DFT results

[DFT-r2SCAN] MgAl2(AsO4)2(OH)2·8H2O (P-1): volume = 8.5 Å³ per atom [lab value: volume = 8.80 Å³/atom (diffraction)]
[r2SCAN+rVV10] CsCuHfTe2S (Cmcm): theoretical band-gap energy = 0.22 eV
[r2SCAN+U] Rb2NaUCl6 (P2_1/c): electron density-of-states effective mass = 15 m_e, effective density of states in the conduction band at 300 K = 1.5e+21 cm^-3, energy of the next same-spin conduction band above the lowest conduction band = 0.00 eV, absolute energy difference between the majority- and minority-spin conduction band edges = 0.14 eV, density-of-states mass md* for holes = 31 m_e, effective density of states in the valence band at 300 K = 4.3e+21 cm^-3
[r2SCAN+rVV10] HfNbSe4 (C2/m): ε2^inter(0.5 eV) = 3.5, ε2^inter(0.75 eV) = 6.0, ε2^inter(1 eV) = 7.2, ε2^inter(1.25 eV) = 10, ε2^inter(1.5 eV) = 11, ε2^inter(2 eV) = 7.4
[DFT-r2SCAN] La4SnSi (P-1): first-neighbor distance r(Si–Si) = 2.47 Å, closest La–Si contact distance = 3.08 Å, closest La–Sn contact distance = 3.29 Å
[DFT-r2SCAN] BaMg4Pd (Pmma): reflectivity at 450 nm = 63 %, reflectivity at 550 nm = 64 %, reflectivity at 633 nm = 65 %, reflectivity at 650 nm = 65 %
[r2SCAN+rVV10] C8H8N6O3 (P-1): theoretical smallest direct gap = 2.85 eV
[r2SCAN+rVV10] CsKUSe4 (Cmcm): magnitude of the K quadrupole coupling constant = 0.225 MHz, max. NQR freq. (K) = 0.121 MHz